tetragonal PbTiN₂ (P4/nmm), ε_biax = -2.4% in the (100) plane
functional: PBEsol
atomic volume: 13.7 Å3/atom

cubic calcium sulfate (CaSO₄) (F-43m), [111] axis strained uniaxially by +2%
functional: PET-MAD-S 1.6 (machine-learned potential)
atomic volume: 25.4 Å3/atom
experiment: unstrained CaSO4 (Cmcm): volume 12.73 Å³/atom (diffraction)